DFT results

Compound  Space group  System  Theory  Remark  Computed band gap [eV]  experimental value
GaAlO3  R3c  -  vdW-DF  -  4.1  GaAlO3 (alloy, R-3c): band gap 6.45 eV (film, XPS energy-loss onset)
HfZrC2  P4/mmm  (110) surface, 9.4 Å film  DFT (PBEsol)  -  0.0  -
ZrGeSi₄N₈  Pm, #6  -  HSE06@PBE  -  4.0  -
ordered Cd₀.₅Zn₀.₅O (11-20) surface  P3m1, #156  6.9 Å slab  HSE06@PBE  -  2.2  -
ordered PbSe₀.₂Te₀.₈ (110) surface  I4/mmm, #139  12.8 Å slab  DFT (PBEsol)  -  0.9  -
rubidium palladium carbide Rb₂PdC₂  P-3m1, #164  -  DFT (PBEsol)  -  1.5  optical gap 2.77 eV (at the absorption edge's inflection point, at an unstated temperature, by diffuse reflectance, on a powder)
β-beryllium oxide (100) surface  -  11.5 Å slab  WC  doubtful  6.7  bulk BeO (P63mc): band gap 10.6 eV
Al₆As₂PSb₃  Pmm2, #25  -  DFT (PBE)  -  0.6  -
AlZr intermetallic  P-6m2, #187  (11-20) slab, 7.7 Å slab  DFT (PBE)  -  0.0  bulk AlZr (Cmcm): band gap 0 eV (metallic, no gap)
BiAs  R3m  (11-20) surface, 16.7 Å film  SCAN  doubtful: the k-points may have missed a band edge, or a crossing of bands  0.2  -
HfNbVTiO₈  Pmmm, #47  -  HSE06 hybrid DFT  -  0.0  -
SnSi2Ge3  Cm  (010) surface, 8.1 Å film, hydrogen-capped  HSE06 hybrid DFT  -  1.8  -
BP  -  (110) film, about 8 Å thick, with As for the outermost P  r2SCAN meta-GGA  -  0.7  -
Zr3SnS8  P-3m1  sheet, 1 layer  PBE+D3(BJ)  doubtful: the gap is so narrow that the bands may be crossed or inverted  0.1  -
hafnium tin sulfide HfSnS₄  C2/m, #12  free-standing 2D crystal, 1L  HSE06 hybrid DFT  -  1.1  -
löllingite (iron diarsenide)  -  (100) slab, 15.8 Å slab  SCAN  doubtful  0.0  bulk FeAs2 (marcasite/loellingite type, Pnnm): band gap 0.22 eV (thermal gap, from slope Eg/2kT, intrinsic above 170 K, resistivity vs temperature)
InGaSe2  P63mc  -  DFT-LDA  -  0.2  -
beta-gallium(III) oxide (100) surface  C2/m, #12  17.9 Å slab  PBE+D3  -  2.2  bulk Ga2O3 (β, C2/m): optical gap 4.7 eV (single crystal, (100) face, UV transmission)
germanium diselenide (GeSe₂)  Fdd2, #43  (100) slab, 9.8 Å slab  HSE06@PBE  -  1.9  bulk GeSe2 (amorphous): optical gap 2.24 eV (298 K, approximate)
Al2NP  R3m  (11-20) surface, 5.2 Å film  HSE06 hybrid DFT  -  1.7  -
ordered PbSe₀.₅Te₀.₅  Pmc2₁, #26  -  DFT (PBE)  -  0.4  PbSe0.5Te0.5 (alloy, Fm-3m): band gap 0.3 eV (300 K, optical gap)
tantalum niobium oxide TaNbO₅  P2₁/m, #11  (010) slab, 5.7 Å slab  DFT (PBE)  -  2.5  -
tetragonal YBa₂Cu₃O₆ (101) surface  -  11.1 Å slab  DFT (PBE)  -  0.0  bulk YBa2Cu3O6 (P4/mmm): optical gap 1.7 eV (charge-transfer gap, approximate)
ordered Hf₀.₅Ti₀.₅O₂  Pmmm, #47  -  HSE06 hybrid DFT  -  3.3  Hf0.5Ti0.5O2 (orthorhombic, Pbcn): optical gap 3.42 eV (nanostructure, nanocrystalline sputtered film, allowed indirect transition, optical transmission)
Fe₂Ni intermetallic  P-3m1, #164  (0001) slab, 7.4 Å slab  DFT (PBE)  -  0.0  -
rock-salt lead(II) sulfide  -  -  HSE06 hybrid DFT  -  1.0  band gap 0.41 eV (bulk)
wurtzite SiGe  P63mc  (10-10) surface, 16.9 Å film, hydrogen-capped  HSE06@PBE  doubtful: the k-mesh, or the interpolation on it, may be too coarse  1.3  Si0.5Ge0.5 (alloy, amorphous): optical gap 1.45 eV (film, hydrogenated a-Si,Ge:H, about 50 at.% Ge, glow discharge, Tauc plot)
yttrium indium nitride YIn₂N₃  Immm, #71  -  PBE0@PBE  -  2.0  -
silica (SiO₂)  P6₂22, #180  -  HSE06@PBE  -  7.4  SiO2 (phase not stated): band gap 9.0 eV (indirect)
LuGaO3  R3c  -  HSE06 hybrid DFT  -  5.4  -
RuCo3Ni2  Pmmm  (110) surface, 8.1 Å film  r2SCAN meta-GGA  -  0.0  -
2H-molybdenum ditelluride  -  -  HSE06@PBE  -  1.1  band gap 0.83 eV (2H hexagonal)